Calculated properties

compound & space group & functional & band gap by QSGW with the vertex [eV] & least direct gap by QSGW with the vertex [eV] & experimental value \\
\hline
InGa2As3 & Cmc21 & QSGW with the vertex & 1.26 & 1.26 & - \\
wurtzite BP & P63mc & QSGW with the vertex & 1.98 & 3.89 & BP (F-43m): smallest direct gap 4.25 eV (film, photo- and electroreflectance); BP (phase not stated): band gap 2.1 eV (approximate value) \\
GeWO$_4$ & C2/m & QSGW with the vertex & 1.57 & 2.06 & - \\
W3TeSe5 & Cm & QSGW with the vertex & 1.42 & 1.59 & - \\
MgO & - & QSGW with the vertex & 8.73 & 8.73 & band gap 7.7 eV (approximate), band gap 7.83 eV (rock salt) \\
2H-SiC & - & QSGW with the vertex & 3.70 & 5.52 & band gap 3.2 eV (2H); SiC (cubic, F-43m): smallest direct gap 6.0 eV (300 K) \\
Ba2AgAsSe & P63/mmc & QSGW with the vertex & 1.43 & 1.44 & - \\
kyawthuite (BiSbO$_4$) & C2/c & QSGW with the vertex & 5.13 & 5.48 & - \\
HgP$_2$ & P6$_3$/mmc & QSGW with the vertex & 0.81 & 1.01 & - \\
SrLaAlTiO$_6$ & R3 & QSGW with the vertex & 5.63 & 5.66 & - \\
KYTe$_2$ & R$\bar{3}$m & QSGW with the vertex & 2.62 & 3.62 & - \\
B2AsP & Cmmm & QSGW with the vertex & 1.50 & 2.16 & - \\